Simulation summary

When RbBe2Br5 [C2] is calculated with r2SCAN+rVV10, the atomic volume is 27.6 Å^3/atom.
When Li₆AgF₁₂ [R3̄, No. 148] is calculated with r2SCAN, the atomic volume is 10.3 Å^3/atom.
When Sr₂CaZn₃Sn₄ [P4̄m2, No. 115] is calculated with r2SCAN, the atomic volume is 26.7 Å^3/atom.
When V₂FeRh [P4/mmm, No. 123] is calculated with r2SCAN, the atomic volume is 13.2 Å^3/atom.
When C₈H₇ClFNO [Cc, No. 9] is calculated with r2SCAN+rVV10, the atomic volume is 10.3 Å^3/atom. Measurements on C8H7ClFNO (Cc) find a volume of 11.09 Å³/atom (293 K, diffraction).
When Ni4CuSi [C2/m] is calculated with r2SCAN, the atomic volume is 10.7 Å^3/atom.
We ran r2SCAN+U on SrMn2O4 [Pbcm] and found that its atomic volume is 11.9 Å^3/atom.
We ran r2SCAN on Ba₃AlGe₃ [Imm2, No. 44] and found that its atomic volume is 31.1 Å^3/atom.
When Cu₃Ti₂Nb₂O₁₂ [C2/m, No. 12] is calculated with r2SCAN+U, the atomic volume is 10.9 Å^3/atom.
When SrBiPtO₆ [P312, No. 149] is calculated with r2SCAN, the atomic volume is 15.1 Å^3/atom.
When C₁₆H₁₂CdN₂O₈ [P2/c, No. 13] is calculated with r2SCAN+rVV10, the atomic volume is 10.5 Å^3/atom.
When Hf6CrIn2 [P-62m] is calculated with r2SCAN, the atomic volume is 21.4 Å^3/atom.
We ran r2SCAN on Cr₂ZrS₄ [C2/m, No. 12] and found that its atomic volume is 18.6 Å^3/atom.
We ran r2SCAN on Zr9Co2P4 [P4/mbm] and found that its atomic volume is 17.9 Å^3/atom.
When MnScBr₆ [C2/m, No. 12] is calculated with r2SCAN+U+rVV10, the atomic volume is 28.1 Å^3/atom.
When BaZnOSe [Cmcm, No. 63] is calculated with r2SCAN, the atomic volume is 20.9 Å^3/atom.